ordered In0.5Sc0.5N (No. 8), (010) surface plane, film thickness 3.5 Å / GGA-PBEsol / electron affinity (EA) 3.01 eV
CuPtIr (No. 156) / GGA-PBE / calculated band gap Eg 0.00 eV
NbWSi4 (Cmmm), neutral Si vacancy (next to 3 Nb, 5 Si and 2 W), 36-atom cell, from the pure elements / r2SCAN meta-GGA / E_form 3.05 eV
Al5Cu4Ir (No. 83), neutral Cu vacancy (V_Cu), 30-atom supercell / revPBE / mean density of states in a window of roughly ±0.4 eV centred on EF 0.247 states/eV per atom
ordered CdS0.5Se0.5 (No. 166) / PET-OMat-S (machine-learned potential) / volume per atom 22.3 Å^3/atom
Ni2KSe2 (No. 139), neutral K vacancy (V_K), 25 atoms per supercell, pure elements as reference / GGA-PBEsol / E_form 1.73 eV
Si2GeC (No. 115) / PW91 (remark: doubtful: the cell and its end members may not have kept one structure) / ΔE_mix vs. F-43m SiC and F-43m SiGe 431.3 meV atom⁻¹
ordered Fe6PtSi0.5Ge0.5 (No. 139) / MACE-MPA-0 (machine-learned potential) / ΔEf -0.11 eV atom⁻¹
In2BP2As (No. 119), (100) surface plane, film thickness 5.7 Å / r2SCAN meta-GGA / electron work function 4.83 eV
pyrochlore indium germanate, Pb on the In site (Pb_In), site fraction 1/8 / GGA-PBE / a 9.919 angstrom / mean distance between the dopant and its 2 nearest neighbours 2.288 angstrom / ΔV_atom/V_atom 1.430 %
PtCs2C2 (No. 164), Au on the Pt site (Au_Pt), site fraction 1/6 / GGA-PBEsol / substitution energy 1.01 eV
MoTiSe4, isolated sheet / GGA-PBE / mean density of states in a window of roughly ±0.4 eV centred on EF 0.598 states/eV per atom
Hf5ZrTiN7 (R3m), Bi substituting for Hf (site 5 of 5), 6.67% Bi / r2SCAN meta-GGA / mean density of states in a window of roughly ±0.4 eV centred on EF 0.308 states/eV per atom
Bi3SbSe3Te3 (No. 6), isolated sheet, 1L / PBE+D3(BJ) / electron band mass 0.10 m_e
ordered In0.75Ga0.25Se0.75Te0.25, isolated sheet / HSE06 hybrid DFT (remark: doubtful) / electron affinity (EA) 3.76 eV
AlGa2N3 (No. 156), neutral Al vacancy (V_Al) (site 1 of 2), 36 atoms per supercell, pure elements as reference / MACE-MPA-0+D3(BJ) (machine-learned potential) / E_form 8.89 eV
NiPtGeSi (No. 11) / GGA-PBE / mean density of states in a window of roughly ±0.2 eV centred on EF 0.374 states/eV per atom
Ti5HfN6 (No. 12), (100) surface plane, film thickness 13.6 Å / optB88-vdW (remark: doubtful: it includes the strain energy of another functional's geometry) / E_surf 3.09 J/m^2
ordered Si1.5Ge0.5C (No. 44), (100) surface plane, film thickness 7.8 Å / GGA-PBEsol / ionization potential 5.16 eV
ordered Ta0.75Nb0.25 (No. 65) / PET-OMAD-S (machine-learned potential) / ΔEf 0.00 eV atom⁻¹
pseudobrookite ferric titanate / GGA-PBE (remark: not the ground state) / volume per atom 11.8 Å^3/atom; vs lab value: volume = 11.32 Å³/atom (diffraction)
ordered PtS0.5Se1.5 (No. 8), isolated sheet, 1L / rev-vdW-DF2 (remark: doubtful) / ionization potential 6.16 eV
ZnCuO2 (No. 156), neutral O vacancy (V_O) (next to 3 Cu and 1 Zn), 36 atoms per supercell, pure elements as reference / GGA-PBEsol (remark: doubtful: it includes the strain energy of another functional's geometry) / E_form 2.27 eV
SnIn3Au2 (No. 160), neutral interstitial In (In_i), 24-atom supercell / GGA-PBEsol / largest host-atom relaxation distance 0.159 angstrom
niobium monosulfide (No. 187), (11-20) surface plane, film thickness 8.2 Å / r2SCAN meta-GGA / average nearest-neighbor distance 2.486 angstrom / vertical distance between the film's topmost and bottommost nuclei 6.995 angstrom / shortest interatomic distance d_min 2.442 angstrom
tungsten phosphide (No. 187) / WC / mean density of states in a window of roughly ±0.4 eV centred on EF 0.382 states/eV per atom
Mn3Co (Pm-3m) / GGA-PBEsol (remark: doubtful) / density 9.126 g/cc / average nearest-neighbor distance 2.433 angstrom / a 3.440 angstrom / average bond length from Mn to its 12 closest atoms 2.433 angstrom / average bond length from Co to its 12 closest atoms 2.433 angstrom
MoMnN2 (No. 194), (11-20) surface plane, film thickness 4.2 Å / DFT-LDA / magnetic moment per atom 0.02 μ_B/atom
altaite (lead telluride), Bi on the Te site (Bi_Te), site fraction 1/16 / r2SCANh / net μ_spin per cell 1 Bohr magnetons / maximum site-projected spin moment 0.336 Bohr magnetons
Zn4Cd8SeS7Te4 (No. 1) / GGA-PBEsol / average bond length from S to its 4 closest atoms 2.482 angstrom
Al2IrFe (No. 225), Zn on the Al site (Zn_Al), doped with 6.25% zinc / GGA-PBEsol / a 5.849 angstrom / mean distance between the dopant and its 8 nearest neighbours 2.535 angstrom / ΔV_atom/V_atom 0.172 %
SnTiPb2O6 (No. 25), neutral O vacancy (V_O) (site 1 of 5), 30 atoms per supercell, pure elements as reference / GGA-PBE / E_form 4.44 eV